Computed values

HSE06@PBE run on GeBi2Sb2Te7 (space group No. 164) (remark: doubtful: the step to a band edge, which was taken from another method's bands, may not hold here) finished: calculated band gap = 0.44 eV
r2SCAN run on delafossite CuScO2 (space group No. 166), at p = 6 GPa finished: calculated band gap = 2.48 eV [experimental value: CuScO2 (3-layer polytype, R-3m) at ambient pressure: optical gap 3.88 eV (powder, UV-vis absorption spectra)]
PW91 run on In3Ta2 (space group No. 83) finished: calculated band gap = 0.00 eV
PBE0@PBE run on SnCdS2 (space group No. 160), +1.5% axial strain in the [1-100] direction finished: calculated band gap = 1.02 eV
PBEsol run on Ta3WC2 (space group P-3m1), P-3m1 order with 25% unlike pairs finished: calculated band gap = 0.00 eV
LDA run on TiZr5N6 (space group No. 12), +4.5% axial strain in the [001] direction finished: calculated band gap = 0.00 eV
PBEsol run on Sn2CGe (space group No. 156), -1% axial strain in the [0001] direction finished: calculated band gap = 0.00 eV
HSE06 run on CuBiSrSe3 (space group No. 63) finished: calculated band gap = 1.94 eV
PBE run on B1 titanium carbide, +1% axial strain in the [001] direction finished: calculated band gap = 0.00 eV
WC run on LaOI (lanthanum oxyiodide) (space group No. 129) finished: calculated band gap = 3.19 eV [experimental value: band gap 4.82 eV (powder, diffuse reflectance)]
GW (G0W0@PBEsol) run on SiSe2 (silicon diselenide) (space group No. 152), +0.5% isotropic strain within the (0001) plane finished: calculated band gap = 2.30 eV [experimental value: unstrained SiSe2 (phase not stated): band gap 2.4 eV]
PBE0@PBE run on GaInO3 (space group No. 148) finished: calculated band gap = 3.68 eV [experimental value: GaInO3 (β-Ga2O3 type, C2/m): band gap 3.3 eV (approximate)]